Calculated properties

Compound	Symmetry	System	Theory	Remark	Calculated E$_{g}$ [eV]	observed
YbNi4Cd	F-43m	-1% biaxial strain in the (111) plane	PBEsol	-	0.00	-
InGaAl4P2As4	#8	ε_biax = +1% in the (100) plane	HSE06	-	2.13	-
Ta$_{2}$TiW$_{5}$	Pmm2	-	HSE06	-	0.00	-
chalcopyrite silver aluminum disulfide	I$\bar{4}$2d	-	HSE06	-	3.14	band gap = 3.13 eV (single crystal, room-temperature gap)
YZnGa$_{5}$	P4/mmm	-	LDA	-	0.00	-
A15 Mo$_{3}$Sn	-	-	HSE12s	-	0.00	-
Cu$_{2}$In$_{2}$SnSb	P$\bar{4}$m2	-	rVV10	-	0.00	-
Ga$_{2}$Al$_{2}$As$_{3}$Sb	Cmm2	-	HLE17	-	0.85	-
CBrN	Pmmn	under an applied pressure of 4 GPa	DD-RSH-CAM	-	7.37	-
CsLiSe	P4/nmm	-	HISS	-	3.67	-
ScGaAlN$_{3}$	Imm2	+1.5% axial strain in the [010] direction	HSE06	-	2.98	-
Ga5P4Sb	Imm2	+1% biaxial strain in the (100) plane	r2SCAN	-	0.88	-
Rh$_{3}$Sn	Pm$\bar{3}$m	at the lattice parameters of Ni$_{3}$Sn	PBEsol	-	0.00	-
MgSnP$_{2}$O$_{8}$	C2/m	(100) plane strained biaxially by -1.5%	DD-RSH-CAM	-	7.47	-
CrB-type scandium monosilicide	Cmcm	-3% axial strain in the [010] direction	r2SCAN	-	0.00	unstrained ScSi (Cmcm): band gap = 0 eV (metallic, no gap)
CdSiN$_{2}$	I$\bar{4}$2d	-	GW (G₀W₀@r2SCAN)	-	3.19	-
bismuthinite (Bi2S3)	Pnma	+1.5% biaxial strain in the (100) plane	r2SCAN+D3(BJ)	-	1.64	unstrained Bi2S3 (Pnma): band gap = 1.33 eV
BaSrAs$_{2}$	P$\bar{6}$m2	at the lattice parameters of BaCaAs$_{2}$	OFR2	doubtful: the gap is so narrow that the bands may be crossed or inverted	0.09	-
MgAl$_{2}$TiO$_{6}$	R3	-	HSE06	-	5.31	-
M-yttrium orthotantalate	-	+1% axial strain in the [100] direction	PBE0	-	6.55	unstrained YTaO4 (C2/c): band gap = 5.0 eV (transmittance)
SrCu$_{2}$SiSe$_{4}$	I$\bar{4}$2m	-	HSE06	-	1.77	-
LiCa$_{2}$PSe	P4/mmm	(001) plane strained biaxially by -3%	LDA	-	1.11	-
hexagonal lanthanum(III) oxide	-	ε = +3% along [11$\bar{2}$0], all other strain components zero	HSE06	-	5.17	unstrained La2O3 (P-3m1): band gap = 6.0 eV (indirect, approximate)
Na3AuO	Pm-3m	+3% biaxial strain in the (001) plane	LDA	-	0.97	-
open-framework elemental silicon (Si24)	Cmcm	(010) plane strained biaxially by -0.5%	SCAN+rVV10	-	0.69	unstrained Si (orthorhombic o-Si24 (CAS zeolite type), Cmcm): band gap = 1.3 eV (quasidirect, approximate)
GaGe$_{2}$Bi	I$\bar{4}$2d	-	LDA	-	0.00	-
SrNbNO$_{2}$	P4mm	+1.5% [100]/[001] shear strain	TASK	-	2.46	unstrained SrNbNO2 (phase not stated): band gap = 1.8 eV
mercury(I) iodide	I4/mmm	-	HSE06+D3(BJ)	-	1.35	band gap = 2.37 eV (at 300 K, by optical absorption, on a single crystal)
β-gallia	C2/m	+1% axial strain in the [010] direction	r2SCAN	-	2.99	unstrained Ga2O3 (β, C2/m): band gap = 4.6 eV
ScGaAl$_{2}$N$_{4}$	P3m1	+0.5% axial strain in the [0001] direction	r2SCAN0	-	5.03	-
GaAlPBi	P3m1	-	r2SCAN+rVV10	-	0.00	-
SrAgZn$_{2}$Sn	Imm2	-	r2SCAN	-	0.00	-